{"formula": "ZrRh2Cu", "sg": "P4/mmm", "xc": "HSE06", "density of states within about 0.2 eV of the Fermi level [states/eV per atom]": 0.428, "mean Fermi velocity [10⁵ m/s]": 5.248, "shear modulus (Hill average) [GPa]": 88.71, "Young's modulus (Hill average) [GPa]": 231.5, "elastic constant C11 [GPa]": 283.1, "elastic constant C12 [GPa]": 143.4}
{"formula": "ZnCdHgSe2Te", "sg": "Cm", "xc": "HSE06", "energy of formation [eV/atom]": -0.58}
{"formula": "Ca3At2I4", "sg": "P-1", "xc": "r²SCAN+D3(BJ)", "remark": "doubtful", "mean electron mass [m_e]": 0.73}
{"formula": "Ti8CuAgZn2", "sg": "I4/mmm", "xc": "HSE03", "calculated band gap [eV]": 0.00}
{"formula": "Li1 Mg2 Se4 Tl1", "sg": "Cm", "xc": "RS-DDH", "calculated smallest direct gap [eV]": 1.642}
{"formula": "ordered Mg₀.₇₅Hg₀.₂₅Te", "sg": "P4̄3m", "case": "under 4 GPa pressure", "xc": "r²SCAN", "calculated band gap [eV]": 1.69}
{"formula": "CsRb2NbSe3Te", "sg": "Cm", "case": "+3% uniaxial strain along [010]", "xc": "AM05", "volume [Å³/atom]": 40.7}
{"formula": "Ni1 Si1 Ta1", "sg": "F4̄3m", "case": "under 5 GPa pressure", "xc": "HSE12s", "volume [Å³/atom]": 14.4}
{"formula": "Ta2Si", "sg": "P63/mmc", "xc": "HSE06", "density of states within about 0.2 eV of the Fermi level [states/eV per atom]": 0.598}
{"formula": "Be1 Mg2 Te5 Zn2", "sg": "R3m", "xc": "r²SCAN", "hole mass (harmonic mean over directions) [m_e]": 0.340}
{"formula": "Na3InI2Cl4", "sg": "P-1", "xc": "HSE06", "lowest optical phonon at the zone centre (negative if imaginary) [cm⁻¹]": 32.62}
{"formula": "Lu1 Y1 Zr1", "sg": "P3m1", "xc": "SevenNet-l3i5 (machine-learned potential)", "lowest optical phonon at the zone centre (negative if imaginary) [cm⁻¹]": 51.17}
{"formula": "Pd1 Pt1 Si2", "sg": "Pmc2₁", "xc": "GGA-PBEsol", "bulk modulus [GPa]": 183}
{"formula": "Cd1 F4 Tl2", "sg": "I4/mmm", "xc": "LDA", "volume [Å³/atom]": 18.0}
{"formula": "Nb1 Rh1", "sg": "P2/m", "xc": "r²SCAN", "volume [Å³/atom]": 15.7, "observed": "Nb1 Rh1 (P4/mmm): volume 15.38 Å³/atom (diffraction)"}
{"formula": "KInSe", "sg": "Cmcm", "xc": "HSE06", "calculated smallest direct gap [eV]": 0.448}
{"formula": "Ir1 Nb1 Sn1", "sg": "F4̄3m", "xc": "GGA-PBEsol", "remark": "doubtful", "hole mass (harmonic mean over directions) [m_e]": 0.380}
{"formula": "S1 Si2", "sg": "Cmcm", "case": "under 2 GPa pressure", "xc": "rVV10", "lowest optical phonon at the zone centre (negative if imaginary) [cm⁻¹]": 82.94}
{"formula": "Al1 Ir2 Mo1", "sg": "P4/mmm", "xc": "GGA-PBEsol", "density of states within about 0.2 eV of the Fermi level [states/eV per atom]": 0.301, "mean Fermi velocity [10⁵ m/s]": 6.856, "shear modulus (Hill average) [GPa]": 172.8, "Young's modulus (Hill average) [GPa]": 432.5, "elastic constant C11 [GPa]": 569.1, "elastic constant C12 [GPa]": 121.3}
{"formula": "NiAs-type BaO", "sg": "P63/mmc", "case": "+2% biaxial strain in the (10-10) plane", "xc": "vdW-DF2", "volume [Å³/atom]": 22.7}
{"formula": "Al6 As1 P5", "sg": "Pmm2", "xc": "r²SCAN", "mean electron mass [m_e]": 0.31}
{"formula": "Ge2 Si1", "sg": "C222₁", "xc": "r²SCAN", "density [g/cm³]": 4.805, "mean distance to the nearest neighbour [Å]": 2.429, "lattice constant a [Å]": 8.272, "lattice constant b [Å]": 8.296, "lattice constant c [Å]": 6.983, "mean distance from Ge to its 4 nearest neighbours [Å]": 2.459}
{"formula": "rock-salt NaBr", "sg": "Fm3̄m", "xc": "LDA", "volume [Å³/atom]": 24.3, "observed": "volume 26.65 Å³/atom (305 K, diffraction)"}
{"formula": "ordered ScGa₀.₅Al₀.₅", "sg": "Fm3̄m", "xc": "WC", "density of states within about 0.2 eV of the Fermi level [states/eV per atom]": 0.462}